We ran GW (G0W0 from PBE) on GeSi3 in R3m ((0001)-plane biaxial strain: +4.5%) (remark: doubtful: a single step from semilocal orbitals may not be sound here) and found that its calculated band gap is 0.31 eV. When ScGe2SbTe5 in P3m1 (uniaxial strain ∥ [1-100]: +1.6%) is calculated with GLLB-SC, the calculated band gap is 0.65 eV. When calcium cadmium phosphide (CaCd2P2) in P-3m1 is calculated with HSE06@PBE, the calculated band gap is 1.69 eV. Experiment gives it a band gap of 1.58 eV (powder, photoluminescence). We ran GGA-PBEsol on an isolated sheet of lead cadmium bromide (PbCdBr4) (under an in-plane biaxial strain of -0.5%) and found that its calculated band gap is 2.93 eV. When GeSiO4 in P21212 ((100)-plane biaxial strain: +2.4%) is calculated with GLLB-SC, the calculated band gap is 4.82 eV. We ran GGA-PBEsol on rutile hafnia and found that its calculated band gap is 3.83 eV. When HfO2 (amorphous) is measured, the band gap is 5.7 eV (electron energy loss spectroscopy). When LiPN2 in I-42d ((001)-plane biaxial strain: -1%) is calculated with optB88-vdW, the calculated band gap is 3.88 eV. When Li5AgO2S in P4/mmm (uniaxial strain ∥ [100]: +0.75%) is calculated with r²SCAN, the calculated band gap is 2.77 eV.